Calculations on cubic AgAl7 (space group Fm-3m, No. 225) with DFT-PBEsol yield a cell volume per atom of 16 Å³/atom.

Calculations on Co4Ru5 (space group I4/mmm) (-1% uniaxial strain along [110]) with DFT-r2SCAN yield a cell volume per atom of 12 Å³/atom.

With DFT-PBEsol, we obtain for orthorhombic GeBi2S2Te2 (space group Imm2, No. 44) (at 4 GPa) a cell volume per atom of 27 Å³/atom.

With DFT (LDA), we obtain for tetragonal Fe2Co5Ni (space group I4/mmm, No. 139) (uniaxially strained by -3% along [001]) a cell volume per atom of 10 Å³/atom.

Calculations on monoclinic HfPtTe4 (space group C2/m, No. 12) with vdW-DF-cx yield a cell volume per atom of 28 Å³/atom.

With DFT (LDA), we obtain for tetragonal UCo2Ge2 (space group I4/mmm, No. 139) (biaxially strained by +1.6% in the (001) plane) a cell volume per atom of 15 Å³/atom. Experiment gives unstrained UCo2Ge2 (I4/mmm) a volume of 15.81 Å³/atom (diffraction).

Calculations on trigonal Hg3Mg3SSe5 (space group P3m1, No. 156) with DFT-r2SCAN yield a cell volume per atom of 27 Å³/atom.

Calculations on rhombohedral Sn2GeS6 (space group R-3, No. 148) with r2SCAN+rVV10 yield a cell volume per atom of 22 Å³/atom.

Calculations on tetragonal La2Ir4GaSi3 (space group P-4m2, No. 115) with r2SCAN+SOC yield a cell volume per atom of 18 Å³/atom.

With DFT-PBEsol, we obtain for Ba4NiAgO8 (space group Cmmm) (-2% uniaxial strain along [100]) a cell volume per atom of 15 Å³/atom.

Calculations on TiNi2Al (space group Fm-3m) (-1.6% biaxial strain in the (001) plane) with DFT (LDA) yield a cell volume per atom of 12 Å³/atom.

With DFT-PBEsol, we obtain for FeSi2 (space group P6/mmm) a cell volume per atom of 13 Å³/atom. As measured, FeSi2 (P4/mmm) has a volume of 12.88 Å³/atom (diffraction).

With MACE-MPA-0 (machine-learned potential), we obtain for monoclinic Ca2IrInO6 (space group C2/m, No. 12) a cell volume per atom of 13 Å³/atom.

Calculations on Ga5Sb2AsSe3 (space group Pmm2) with PET-OMAD-S (machine-learned potential) yield a cell volume per atom of 26 Å³/atom.

With AM05, we obtain for cubic Ti3Ru (space group Fm-3m, No. 225) (at 2.5 GPa) a cell volume per atom of 15 Å³/atom.

Calculations on trigonal Zr2TiS2Se4 (space group P-3m1, No. 164) with optPBE-vdW yield a cell volume per atom of 24 Å³/atom.

Calculations on CsNa2VSe4 (space group I-42m) with DFT-r2SCAN yield a cell volume per atom of 32 Å³/atom.

Calculations on tetragonal HfRhIn5 (space group P4/mmm, No. 123) (at 0.5 GPa) with DFT (LDA) yield a cell volume per atom of 20 Å³/atom.

Calculations on ZnAl4As4S (space group R3m) with PET-OMAD-S (machine-learned potential) yield a cell volume per atom of 22 Å³/atom.

With DFT-r2SCAN, we obtain for stannite Cu2HgSnTe4 (uniaxially strained by +1.2% along [001]) a cell volume per atom of 30 Å³/atom.

With SevenNet-l3i5 (machine-learned potential), we obtain for tetragonal V3B2 (space group P4/mbm, No. 127) (biaxially strained by -1.6% in the (001) plane) a cell volume per atom of 10 Å³/atom. As measured, unstrained V3B2 (P4/mbm) has a volume of 10.02 Å³/atom (diffraction).

Calculations on tetragonal Ba3V2O7 (space group I4/mmm, No. 139) with DFT-PBEsol (remark: doubtful) yield a cell volume per atom of 13 Å³/atom.

With DFT-r2SCAN, we obtain for tetragonal ZnGaAlS4 (space group I-4, No. 82) (at 1 GPa) a cell volume per atom of 20 Å³/atom.

With DFT (LDA), we obtain for tetragonal Nb2Ti2BiSb (space group I4mm, No. 107) a cell volume per atom of 20 Å³/atom.